First-principles data

| Formula | Symmetry | System | Theory | Remark | Compression modulus [GPa] | experiment |
|---|---|---|---|---|---|---|
| trigonal WSSe | P-3m1 | - | PBE+D3(BJ) | - | 62 | - |
| beta-Co | - | - | MACE-MPA-0 (machine-learned potential) | - | 206 | bulk modulus 187 GPa (fcc) |
| hexagonal Ni2Cu3Ag3 | P-6m2 | - | PET-OMat-S (machine-learned potential) | - | 113 | - |
| GePbCSn | P3m1 | - | SevenNet-l3i5 (machine-learned potential) | - | 50 | - |
| orthorhombic Co3Pd | Imm2 | - | SevenNet-0 (machine-learned potential) | - | 161 | - |
| trigonal ZrSSe | P3m1 | - | rev-vdW-DF2 | - | 35 | - |
| tetragonal Th2InH4 | I4/mcm | - | r2SCAN | - | 99 | - |
| B1 ZnO | - | - | rev-vdW-DF2 | - | 174 | bulk modulus 194 GPa (powder, 300 K, high-pressure X-ray diffraction) |
| trigonal GeSe2 | P-3m1 | - | PBE+D3(BJ) | - | 37 | - |
| tetragonal Ba2ZrTaO6 | P4/mmm | - | MACE-MPA-0 (machine-learned potential) | - | 149 | - |
| monoclinic CaZrC4 | P2/m | P-1-type order, 67% pairs of dissimilar atoms | PET-OMat-S (machine-learned potential) | doubtful | 106 | - |
| tetragonal MgZnTe2 | P-4m2 | - | PET-OMat-S (machine-learned potential) | - | 38 | - |
| rhombohedral Cd2SSe | R-3m | - | r2SCAN | - | 76 | - |
| L12 ScIn3 | - | - | SevenNet-l3i5 (machine-learned potential) | - | 58 | - |
| tetragonal ZrTiN2 | P4/mmm | - | LDA | - | 288 | - |
| cubic AuS | Fm-3m | - | PBE | - | 99 | - |